Calculated properties

When HfZr2STe5 (Cm, monoclinic) (-1% (001) biaxial strain) is calculated with rev-vdW-DF2, the volume per atom is 28.7 A^3/atom. We ran HSE06 on VMo2C2 (R-3m, rhombohedral) and found that its volume per atom is 10.8 A^3/atom. When SrCaNi8Sn4 (I422, tetragonal) (+1.6% (110) biaxial strain) is calculated with PET-OMat-S (machine-learned potential), the volume per atom is 17.1 A^3/atom. When lutetium(III) sulfide (Lu2S3) (R-3m, rhombohedral) (+1% (0001) biaxial strain) is calculated with r2SCAN+D3(BJ), the volume per atom is 25.4 A^3/atom. We ran PBEsol on SrCu2O3 (Pmmn) (-0.8% biaxial strain in the (010) plane) and found that its volume per atom is 12.9 A^3/atom. We ran N12 on BaMgAgGa (R3m, rhombohedral) and found that its volume per atom is 27.6 A^3/atom. When VZrInAl (P4mm, tetragonal) is calculated with r2SCAN, the volume per atom is 18.0 A^3/atom. We ran HSE06 on Ru6Al5Si (Cmmm, orthorhombic) and found that its volume per atom is 12.9 A^3/atom. When Au2Pb (Fm-3m, cubic) is calculated with PET-OMat-S (machine-learned potential), the volume per atom is 26.3 A^3/atom. In the lab, Au2Pb (Fd-3m) shows a volume of 20.75 Å³/atom (diffraction). We ran MACE-MPA-0+D3(BJ) (machine-learned potential) on C5H8NO3PS (P2_1/c, monoclinic) (1.5 GPa) (remark: doubtful: it relaxed to a cell whose proportions differ from the given one's by over 8%) and found that its volume per atom is 9.8 A^3/atom. Experiment gives C5H8NO3PS (P21/c) at ambient pressure a volume of 10.40 Å³/atom (200 K, diffraction). We ran PET-OMat-S (machine-learned potential) on SrPtSb2O6 (R3, rhombohedral) (remark: doubtful: it relaxed to a cell whose proportions differ from the given one's by over 8%) and found that its volume per atom is 17.5 A^3/atom. When SbNSe (P2_1/c, monoclinic) is calculated with rev-vdW-DF2, the volume per atom is 31.0 A^3/atom. We ran PBEsol on anti-CdI2-type dititanium oxide and found that its volume per atom is 11.9 A^3/atom. When Mo3S2Te4 (P3m1, trigonal) (3 GPa) is calculated with PET-OMAD-S+D3(BJ) (machine-learned potential), the volume per atom is 20.3 A^3/atom. When TiHfCN (P4/mmm, tetragonal) is calculated with PBEsol, the volume per atom is 10.7 A^3/atom. We ran rMS-RPBEl on Fe4AuGeC2 (P-6m2, hexagonal) and found that its volume per atom is 11.0 A^3/atom. When C3H3IN2O3 (P2_1/m, monoclinic) (3 GPa) is calculated with r2SCAN+D3(BJ), the volume per atom is 10.9 A^3/atom. We ran r2SCAN on ZrNi2As2 (I4/mmm) and found that its volume per atom is 15.0 A^3/atom. We ran rev-vdW-DF2 on Mo2ReS4Se2 (Cm, monoclinic) (1 GPa) and found that its volume per atom is 18.2 A^3/atom. When CaZrSiGeO7 (P1, triclinic) is calculated with MACE-MPA-0+D3(BJ) (machine-learned potential), the volume per atom is 13.2 A^3/atom. We ran HSE06 on Zr6Al2PN (C2/m, monoclinic) and found that its volume per atom is 18.9 A^3/atom. We ran rVV10 on C10H12Cl2AgN4O2 (P-1, triclinic) (6 GPa) and found that its volume per atom is 8.6 A^3/atom. We ran LDA on C2ZnN2Se2 (C2/m, monoclinic) (0.5 GPa) and found that its volume per atom is 17.1 A^3/atom. When Ag9Al5Ga (R3, rhombohedral) is calculated with PBEsol, the volume per atom is 17.6 A^3/atom. When CaGa2GeO6 (R-3, rhombohedral) is calculated with HSE06, the volume per atom is 12.0 A^3/atom. We ran BLYP+D3(BJ) on Mg5S2SeTe2 (Cm) and found that its volume per atom is 26.6 A^3/atom. We ran PBEsol on Mg2STe (P1, triclinic) and found that its volume per atom is 27.4 A^3/atom. When CaVCrB6 (Imm2, orthorhombic) (+1.6% (001) biaxial strain) is calculated with HSE06, the volume per atom is 9.5 A^3/atom. We ran PBEsol on CsRbAgBi (Amm2, orthorhombic) and found that its volume per atom is 40.4 A^3/atom. When Be3ZnTe3S (Ima2) is calculated with PBEsol, the volume per atom is 21.3 A^3/atom. We ran r2SCAN on FrK2Ag3Sb2 (R-3m, rhombohedral) and found that its volume per atom is 33.3 A^3/atom. When HfSnS4 (C2/m, monoclinic) is calculated with r2SCAN+D3(BJ), the volume per atom is 22.8 A^3/atom.